First-principles data

As measured, Al0.5In0.5N (alloy, wurtzite, P63mc) has an optical gap of 2.56 eV (film, sputtered on sapphire, degenerate n-type 10^20-10^21 cm-3, Burstein-Moss shifted). With GW (G₀W₀@PBE), we obtain for InAlN₂ (P3m1) ((0001)-plane biaxial strain: +2%, cell clamped out of plane) a calculated bandgap energy of 1.6 eV. With DFT (PBEsol), we obtain for SnGeSi6 (Pm) (+1.5% uniaxial strain along [010], other dimensions held) a calculated bandgap energy of 0.2 eV. With LAK, we obtain for scandium orthoaluminate (Cm) (ε_[100] = -1.6%, uniaxial) a calculated bandgap energy of 3.8 eV. Calculations on CoZnO₂ (Cm) (ε_biax = -0.75% in the (001) plane) with DFT (PBEsol) yield a calculated bandgap energy of 0.0 eV. Calculations on GeSb₄Se₄ (P3̄m1) with DFT (LDA) yield a calculated bandgap energy of 0.0 eV. With DFT (PBE), we obtain for Cd₂ZnS₂Se (P3m1) (strained +2.25% in shear between [0001] and [11̄00]) a calculated bandgap energy of 0.6 eV. Measurements on GaP (F-43m) find a band gap of 2.26 eV (cubic, 300 K). Calculations on gallium monophosphide with HSE06+D3(BJ) yield a calculated bandgap energy of 2.3 eV. Calculations on germanium antimonide (Fm3̄m) (ε_biax = +3% in the (001) plane) with DFT (r2SCAN) yield a calculated bandgap energy of 0.0 eV. Calculations on RuSi₂ (Fm3̄m) with revPBE yield a calculated bandgap energy of 0.0 eV. With DFT (PBE), we obtain for antiperovskite Co₃SnC (Pm3̄m) (ε_biax = -2.4% in the (001) plane) a calculated bandgap energy of 0.0 eV. Measurements on MgZnO2 (alloy, P63mc) find a band gap of 4.5 eV (film). With DFT (r2SCAN), we obtain for MgZnO₂ (R3m) (at 4 GPa) a calculated bandgap energy of 2.0 eV. As measured, unstrained GaSb (cubic, F-43m) has a band gap of 0.72 eV (300 K). Calculations on gallium(III) antimonide (ε_[110] = +1.5%, uniaxial) with revPBE yield a calculated bandgap energy of 0.0 eV. Calculations on CdZnO₂ (R3m) with vdW-DF-cx+U yield a calculated bandgap energy of 0.2 eV. Calculations on Ti2Al3 (R-3m) with LAK yield a calculated bandgap energy of 0.0 eV. Experiment gives Sn2SbS2I3 (orthorhombic, Cmcm) a band gap of 1.5 eV. Calculations on Sn₂SbS₂I₃ (Cmc2₁) with TASK yield a calculated bandgap energy of 1.4 eV. Calculations on RhCo2Ni (Pmm2) (+2.4% uniaxial strain along [010], other dimensions held) with DFT (PBE) yield a calculated bandgap energy of 0.0 eV. Calculations on TaNbCN (P3m1) (ε_[0001] = +1.2%, uniaxial) with PW91 yield a calculated bandgap energy of 0.0 eV. With DFT (r2SCAN), we obtain for TiSiC2 (P3m1) (+3% biaxial strain in the (0001) plane) a calculated bandgap energy of 1.5 eV. Calculations on cubic dirubidium sulfide with GW (G₀W₀@PBE) yield a calculated bandgap energy of 3.7 eV. With LAK, we obtain for ZrTiS₄ (I4̄m2) (remark: doubtful: so small a gap may close between the k-points) a calculated bandgap energy of 0.1 eV. With DFT (r2SCAN), we obtain for a sheet of GeBiSbSe4 a calculated bandgap energy of 1.0 eV. Calculations on SnSiO₄ (C2) with mBJ yield a calculated bandgap energy of 4.6 eV. With DFT (PBEsol), we obtain for AlGaZnO₄ (R3m) a calculated bandgap energy of 1.9 eV. Calculations on SnMgSSe (Pmm2) with DFT (r2SCAN) yield a calculated bandgap energy of 0.0 eV. Measurements on unstrained In2O3 (corundum (α), R-3c) find an optical gap of 3.7 eV. With PBE0@PBE, we obtain for rh-diindium trioxide (ε_[0001] = -3%, uniaxial) a calculated bandgap energy of 3.4 eV. With DFT (PBE), we obtain for CdPbSTe (R3m) a calculated bandgap energy of 0.8 eV. With HSE06@PBE, we obtain for Cd₈S₅Se₃ (Pm) a calculated bandgap energy of 1.8 eV. Calculations on HfSnS₂Se₂ (Pm) (ε_biax = +0.8% in the (100) plane) with HSEsol yield a calculated bandgap energy of 0.0 eV. Calculations on GaAlPSb (P3m1) (on the lattice of GaAlAsSb) with DFT (r2SCAN) yield a calculated bandgap energy of 0.0 eV. With DFT (r2SCAN), we obtain for Hf₂RuNb₂N₅ (R3m) a calculated bandgap energy of 0.0 eV. With DFT (LDA), we obtain for copper monoxide (P4₂/mmc) ((001)-plane biaxial strain: -2.25%, cell clamped out of plane) a calculated bandgap energy of 0.0 eV. With HSEsol, we obtain for FeNiF₄ (Cmmm) (remark: doubtful: the step to a band edge, which was taken from another method's bands, may not hold here) a calculated bandgap energy of 2.4 eV.